formula  symmetry  system  theory  remark  work function φ [eV]  measured
γ′-Co3Ta (111) surface  -  10.5 Å slab  PBEsol  -  5.01  -
HgBa (110) surface  Pm-3m  17.3 Å slab  PBEsol  -  2.56  -
ScTaC2  R-3m  (11-20) surface, 7.9 Å film  PBE  -  3.94  -
ZnLi  -  film, in (001) orientation,, approximately 7 Å thick, with Mg on the outermost Li sites  PBE  -  3.45  -
PbGe (110) surface  F-43m  11.4 Å slab  PBE  -  4.30  -
SnHfSe2Te2  Pm  two-dimensional crystal, thickness 1 layer  LDA  doubtful  5.45  -
BiSbTe3  -  Pb at the Sb position (Pb_Sb) in a sheet, +3% in-plane biaxial strain, 14.3% Pb doping  LDA  -  5.42  -
Sn2ZnNi (10-10) surface  P-3m1  10.8 Å slab  PBEsol  -  4.39  -
TaW  -  (010) film, about 12 Å thick ({110} on the underlying cubic axes), with Nb for the outermost Ta  PBE  -  4.61  -
indium (10-11) surface  R-3m  14.4 Å slab  PBE  -  3.84  In (I4/mmm): work function 4.12 eV
ordered Si1.5Ge0.5C (100) surface  I-4m2  4.9 Å slab  PBE  -  5.03  -
Ta2ZrC3 (10-10) surface  P-3m1  11.0 Å slab  PBEsol  -  4.46  -
NbTiZrN3 (11-20) surface  P3m1  7.7 Å slab  PBEsol  -  3.21  -
InPd2As (100) surface  Pmn21  3.5 Å slab  r2SCAN  -  4.36  -
nickel(II) sulfide (001) surface  Fm-3m  11.6 Å slab  PBEsol  -  5.25  -
rhenium ditelluride (001) surface  Pa-3  13.1 Å slab  PBE  -  4.04  -
CeNi2GaAs  I4mm  (100) surface, 6.1 Å film  r2SCAN  -  3.91  -
MnGaGe  P4/nmm  (001) surface, 11.7 Å film  PBE  -  4.72  -
ZnMn (110) surface  Pm-3m  10.4 Å slab  PBE  -  4.43  -
RhNiAs  P4/nmm  (100) surface, 7.1 Å film  PBEsol  -  4.88  -
trigonal strontium digermanide (11-20) surface  -  4.1 Å slab  LDA  -  3.80  -
NiPdGe2 (100) surface  Pmn21  3.5 Å slab  PBEsol  -  4.87  -
VSnSe4  P2/m  sheet, 1 layer  LDA  -  5.73  -
niobium phosphide (110) surface  I41md  5.9 Å slab  WC  -  3.85  -
NbMoS4  Cm  sheet, 3 layers  PBE+D3(BJ)  -  6.06  -
In4AuPdSb4 (010) surface  C222  5.9 Å slab  LDA  -  4.28  -
Sn2HfTe6  -  two-dimensional crystal  LDA  -  5.35  -
Mg5Ge (10-10) surface  R32  7.8 Å slab  PBE  -  3.54  -
ordered Hf0.5Ti0.5C (11-20) surface  R-3m  9.4 Å slab  LDA  -  3.92  -
AlCuAg (100) surface  Imm2  7.6 Å slab  LDA  -  4.44  -
PtTiSi (010) surface  Pnma  5.7 Å slab  PBEsol  -  4.68  -
nickel monosilicide  -  film, in (001) orientation,, approximately 11 Å thick, with Al on the outermost Si sites  PBE  -  3.97  -